HSE06 run on NaCl-type rubidium iodide finished: computed electronic band gap = 4.6 eV [observed: band gap 6.0 eV (rocksalt, 80 K, direct, Γ15(3/2)-Γ1 interband threshold, optical absorption)]
PBEsol run on TiGe3O8 (C2/m), +1% biaxial strain in the (010) plane finished: computed electronic band gap = 1.7 eV
PBE run on rhombohedral barium titanate finished: computed electronic band gap = 2.6 eV [observed: BaTiO3 (P4mm): band gap 3.3 eV (n-type)]
PBE0 run on GaAlAsSb (P3m1), -1.5% biaxial strain in the (0001) plane, other dimensions held (remark: doubtful: the run may have ended in a false, metastable or unconverged electronic or spin state) finished: computed electronic band gap = 0.5 eV
PBEsol run on PbSbO3 (Fm-3m) (remark: doubtful: the gap is so narrow that the bands may be crossed or inverted) finished: computed electronic band gap = 0.0 eV
HSE06 run on In2GaAs3 (P3m1), on the lattice of In2GaP3 finished: computed electronic band gap = 1.0 eV
HSE06@PBE run on wurtzite gallium phosphide (P63mc), +1.5% biaxial strain in the (0001) plane, other dimensions held finished: computed electronic band gap = 1.8 eV [observed: GaP (P63mc): band gap 2.19 eV (nanostructure, film, 10 K, photoluminescence excitation)]
revPBE run on In2AlSbAs2 (P3m1) finished: computed electronic band gap = 0.0 eV
PBE+U run on CuFeZr2O6 (R3) finished: computed electronic band gap = 0.7 eV
LDA run on half-Heusler titanium cobalt antimonide, +2.4% biaxial strain in the (111) plane, other dimensions held finished: computed electronic band gap = 0.9 eV
PBE run on BiVO3 (P4mm), on the lattice of BiNiO3 finished: computed electronic band gap = 0.0 eV
PBE0 run on Mo4Se4TeS3 (Cm), +3% uniaxial strain along [100] finished: computed electronic band gap = 1.9 eV
r²SCANh run on berlinite (aluminum phosphate) (P3121), at 5 GPa finished: computed electronic band gap = 7.7 eV [observed: AlPO4 (phase not stated) at ambient pressure: optical gap 8.1 eV]
PBEsol run on BaPbHf2O6 (P4/mmm), -0.8% biaxial strain in the (001) plane finished: computed electronic band gap = 3.5 eV
HSE06@PBE run on ordered In0.125Al0.875N (Cm) finished: computed electronic band gap = 4.5 eV
PBE run on ordered Hf0.5Zr0.5O2 (I41/amd) finished: computed electronic band gap = 3.5 eV
r2SCAN run on TlBr, sheet, +0.8% biaxial strain in its plane finished: computed electronic band gap = 3.4 eV
PBE run on Sc3InAlN5 (R3m), +2% uniaxial strain along [1-100] finished: computed electronic band gap = 0.9 eV
HSE06@PBE run on ordered CdTe0.75Se0.25 (P-43m), +5.4% shear strain between [001] and [110] finished: computed electronic band gap = 1.2 eV
r2SCAN run on BaSrHf2O6 (P4/mmm), +2.4% shear strain between [110] and [001] finished: computed electronic band gap = 4.1 eV
r²SCAN0 run on Ce3TiO8 (P4/mmm) finished: computed electronic band gap = 3.5 eV
rSCAN run on B2 CoFe (Pm-3m) finished: computed electronic band gap = 0.0 eV [observed: CoFe (phase not stated): band gap 0 eV (metallic, no gap)]
PW91 run on RhNiAl2 (P4/mmm) finished: computed electronic band gap = 0.0 eV
PBE run on PtNi3Al4 (P4/mmm), +2.4% biaxial strain in the (001) plane, other dimensions held finished: computed electronic band gap = 0.0 eV
PBEsol run on ordered AcZn0.5Hg0.5 (Fm-3m) finished: computed electronic band gap = 0.0 eV
GFN1-xTB (tight binding) run on AlB5As6 (Pm) finished: computed electronic band gap = 0.3 eV
PBEsol run on Fe2CoPtNi4 (Pmmm), +2.25% shear strain between [100] and [010] finished: computed electronic band gap = 0.0 eV
PBE run on Ru7Co (Pmmm) finished: computed electronic band gap = 0.0 eV
LDA run on Sc4AlN5 (I4/mmm) finished: computed electronic band gap = 0.0 eV
r2SCAN run on ferroelectric lithium niobate (R3c) finished: computed electronic band gap = 3.9 eV [observed: optical gap 3.78 eV (single crystal, indirect, non-reduced crystal, optical absorption)]
PBE+D4 run on CdZnSe2 (P3m1) finished: computed electronic band gap = 0.7 eV [observed: CdZnSe2 (alloy, F-43m): band gap 2.1 eV (experimental value quoted from Adachi's 2009 compilation)]
HSE06@PBE run on Ga4Al2P3As3 (Cm), +3% uniaxial strain along [010], other dimensions held finished: computed electronic band gap = 1.4 eV